Calculated properties

crystal	symmetry	case	functional	remark	result	observed
Cs2HgTiF6	Fm-3m	at 3 GPa	GGA-PBEsol	-	a 9.215 Å; mass per unit volume 5.332 g/cm^3; average distance from each atom to its closest neighbor 2.237 Å	-
Pt5Te4	P21/c, #14	-	r2SCAN meta-GGA	-	mass per unit volume 12.56 g/cm^3; average distance from each atom to its closest neighbor 2.579 Å; a 6.935 Å; b 4.923 Å; lattice parameter c 11.76 Å; conventional unit-cell parameter β 101.8 degrees	-
silver chromium disulfide	R3m, #160	(0001) in-plane biaxial strain of +2%	r2SCAN meta-GGA	-	V/N 19 Å³ per atom	unstrained AgCrS2 (R3m): volume = 17.93 Å³/atom (4 K, diffraction)
gallium antimonide	P63mc, #186	lattice fixed to that of InSb	PET-OMat-S (machine-learned potential)	-	Hill-averaged shear modulus GH 21.32 GPa; isotropic Young's modulus in the Voigt–Reuss–Hill (VRH) scheme 45.06 GPa; elastic stiffness c11 47.03 GPa; elastic stiffness c12 4.25 GPa; elastic stiffness c13 -0.25 GPa; elastic stiffness c33 50.94 GPa	unstrained GaSb (F-43m): shear modulus = 34.2 GPa (isotropic average of measured elastic constants), Young's modulus = 85 GPa (polycrystal, 298 K)
HfZrTiN3	P3m1, #156	(0001) in-plane biaxial strain of +0.75%	PET-OMat-S (machine-learned potential)	-	V/N 11 Å³ per atom	-
SrBiFeMnO6	R3	-	HSEsol	-	calculated energy gap 2.3 eV	-
ordered PtIn1.5Al0.5	Cmmm, #65	under biaxial strain of -4.5% in the (001) plane, other dimensions fixed	GGA-PBEsol	-	calculated energy gap 0.0 eV	-
ordered AlSe0.5S0.5	P63mc, #186	-	PBE+D4	-	energy relative to the ordered P-3m1 structure 0.214 meV atom⁻¹	-
NaH2Sb3O9	P-1, #2	-	GGA-PBEsol	doubtful	directional harmonic mean hole mass ⟨1/mh*⟩⁻¹ 8.059 m_0	-
ScAlN2	P2/m	-	r2SCAN meta-GGA	-	directional harmonic mean hole mass ⟨1/mh*⟩⁻¹ 0.457 m_0	-
CaCuOS	Pmmm, #47	-	CHGNet 0.3.0 (machine-learned potential)	doubtful: it relaxed to a cell whose proportions differ from the given one's by over 8%	V/N 17 Å³ per atom	-
MoFe2B4	Immm	-	GGA-PBEsol	-	a 2.962 Å; b 3.062 Å; lattice parameter c 12.51 Å; mass per unit volume 7.344 g/cm^3; average distance from each atom to its closest neighbor 1.931 Å; min. Mo–1NN distance 2.323 Å	a = 2.987, b = 3.097, c = 12.75 Å (single crystal, 293 K, single-crystal X-ray diffraction, on the paper's own axes)
In2AlGaAs4	Pm	+1.5% uniaxial strain along [100]	PBE0@PBE	-	calculated minimum direct energy gap 1.601 eV	-
CuZn2GaS4	I-42m	+1% uniaxial strain along [001]	r2SCAN meta-GGA	-	directional harmonic mean hole mass ⟨1/mh*⟩⁻¹ 0.548 m_0; elastic strain energy 0.364 meV atom⁻¹; uniaxial stress (+ tensile, − compressive) 0.631 GPa	-
La2TiO5	Pnma	-2% uniaxial strain along [100]	GGA-PBE	-	directional harmonic mean hole mass ⟨1/mh*⟩⁻¹ 2.544 m_0; elastic strain energy 2.261 meV atom⁻¹; uniaxial stress (+ tensile, − compressive) -2.152 GPa	-
Zn2NiO3	P-3m1, #164	-	rigid-ion Morse (force field)	-	elastic stiffness c44 110.6 GPa; highest Γ-point phonon frequency of the simulation cell 723.5 cm⁻¹; polycrystalline Poisson's ratio ν (Hill average) 0.251; polycrystalline P-wave velocity 6.905 km/s; transverse sound velocity vt of the polycrystalline aggregate 3.982 km/s; Debye characteristic temperature from elastic data 630.5 K	-
ZrSiCSn	P3m1, #156	lattice fixed to that of PbSiCSn	rev-vdW-DF2	-	N(E) within ~0.4 eV of EF 0.596 states/eV per atom	-
Sc3In2N5	I4/mmm	+1% biaxial strain in the (001) plane	GGA-PBE	-	V/N 12 Å³ per atom	-
lithium bismuthate	C2/c, #15	-	PBE0@PBE	-	calculated minimum direct energy gap 2.821 eV	LiBiO3 (Pccn): optical gap = 1.7 eV (diffuse reflectance)
MgCoNi2C	P4/mmm, #123	shear strain of +4.5% between the [100] and [001] directions	GGA-PBE	-	calculated energy gap 0.0 eV	-
ordered Ge0.5Si2Sn0.5C2	Imm2, #44	(001) in-plane biaxial strain of +1.5%	GGA-PBE	-	calculated energy gap 0.0 eV	-
SnSiO4	Cmmm	-3% biaxial strain in the (001) plane	r2SCAN meta-GGA	-	calculated energy gap 3.6 eV	-
ZnSnO3	C2/m	at 6 GPa	GGA-PBE	-	V/N 12 Å³ per atom	-
cotunnite (lead chloride)	-	(001) in-plane biaxial strain of +4.5%	PET-OMat-S (machine-learned potential)	-	elastic strain energy 12.58 meV atom⁻¹; average in-plane stress (tensile positive) 1.437 GPa	-